hexagonal AlIrZr (P-62m) by HSE06 -> density 10.01 g/cm³, energy above competing phases 16 meV/atom
Ti4Mo3Co (R-3m), (11-26) surface by r2SCAN -> surface energy 2.37 J/m²
tetragonal AsBa2GaO3Zn (P4/nmm) by HSE06+D3 -> volume 16.7 Å³ per atom
SiO2 (Ia-3) by r2SCAN -> magnetic moment 0.00 μB per atom
tetragonal Ge2Tc4Zr (P42/mnm) by r2SCAN -> bulk modulus 228 GPa
tetragonal La16Ni8O33 (P-4) by r²SCAN+U -> computed band gap 0.00 eV
tetragonal Au5HfY(001) surface (P4/nmm) by r2SCAN -> work function 4.34 eV
Ba2HfTaO6 (P-3m1) by r2SCAN -> density 8.58 g/cm³, energy above competing phases 25 meV/atom, cohesive energy 6.94 eV/atom, states at Fermi level 0.09 per eV per atom
Sr2HoOsO6 (I4/m), (110) surface by r2SCAN -> surface energy 1.26 J/m²
KCu2PS4 (Pbcm), (001) surface by r2SCAN -> ionization energy 2.80 eV
hexagonal HfN (P63/mmc), ISPIN = 1 by r2SCAN -> formation energy -1.82 eV per atom; vs experimental value: HfN (Fm-3m): formation enthalpy -373.6 kJ/mol, or -1.936 eV/atom (298 K, Kubaschewski thermochemical tables)
cubic Ag2O7Pd2 (Fd-3m), neutral vacant O site, O-rich growth conditions by r2SCAN -> formation energy 0.45 eV
Cu2Si5O11 (P2221) by r²SCAN+U+rVV10 -> formation energy -2.61 eV per atom
monoclinic In2Te8Zr5 (C2/m) by r²SCAN+rVV10 -> formation energy -0.77 eV per atom
triclinic Bi2O4Pb (P1) by HSE06 -> computed least direct gap 2.55 eV
monoclinic CoFeMn (P21/m) by r2SCAN -> bulk modulus 151 GPa